Calculated properties

cubic GeTe (Fm-3m)
functional: r2SCAN+rVV10
volume per atom: 26.3 Å³ per atom
experimental value: volume 27.16 Å³/atom (diffraction)